First-principles data

Crystal & Symmetry & Case & Functional & Calculated band-gap energy [eV] & measured \\
\hline
MgAuAs & P63mc & - & LDA & 0.00 & - \\
ordered Mg₀.₆Zn₀.₂Cd₀.₂ & Imm2 & external pressure of 2 GPa & HSE & 0.00 & - \\
B1 BaTe & - & (001) biaxial strain, ε = -1.5% & RS-DDH & 2.48 & - \\
CsLaTe₂ & P6₃/mmc & - & HSE & 2.32 & - \\
Al4P2AsSb & R3m & at 8 GPa & HSE & 0.45 & - \\
Nb3Sb & Pm-3n & at 4 GPa & LDA & 0.00 & Nb3Sb (Pm-3n) at ambient pressure: band gap 0 eV (a metal, no gap) \\
beta-cristobalite SiO2 & I-42d & -0.8% biaxial strain in the (001) plane & r2SCANh & 7.49 & unstrained SiO2 (hexagonal, P3121): band gap 8.9 eV (direct) \\
CaCdSi & Cmcm & - & vdW-DF-C09 & 0.00 & - \\